* B2 ScRu in Pm-3m: DFT (PBE) volume 16.5 A^3/atom [measured: volume = 16.43 Å³/atom (diffraction)]
* VNbC in I-4m2, at the lattice parameters of VMoC: r2SCAN meta-GGA (remark: doubtful) c-axis resistivity scaling figure of merit (ρ0λ) 23.35 10⁻¹⁶ Ω m²
* ordered Mg0.5Zn0.5O in P4/mmm: GW (G0W0 from PBE) calculated minimum direct band gap 4.603 eV [measured: Mg0.5Zn0.5O (alloy, P63mc): band gap = 4.5 eV (film)]
* B2 MgY in Pm-3m, +1.6% uniaxial strain along [110]: MEAM (force field) volume 26.8 A^3/atom [measured: unstrained MgY (Pm-3m): volume = 27.37 Å³/atom (diffraction)]
* ZrSb in Fm-3m: r2SCAN meta-GGA DOS within ~0.2 eV of EF 0.642 states/eV per atom, average Fermi velocity 6.097 10⁵ m/s
* SiGe in P-6m2, +1.2% biaxial strain in the (0001) plane: DFT-LDA strain energy per atom 3.902 meV/atom, average of the two in-plane principal stresses (tension taken as positive) 2.476 GPa
* Ti3SiCN3 in P4mm: r2SCAN meta-GGA DOS within ~0.2 eV of EF 0.285 states/eV per atom
* Ca2AsCl in R-3m: DFT-LDA orientationally averaged effective hole mass (harmonic average) 0.531 m₀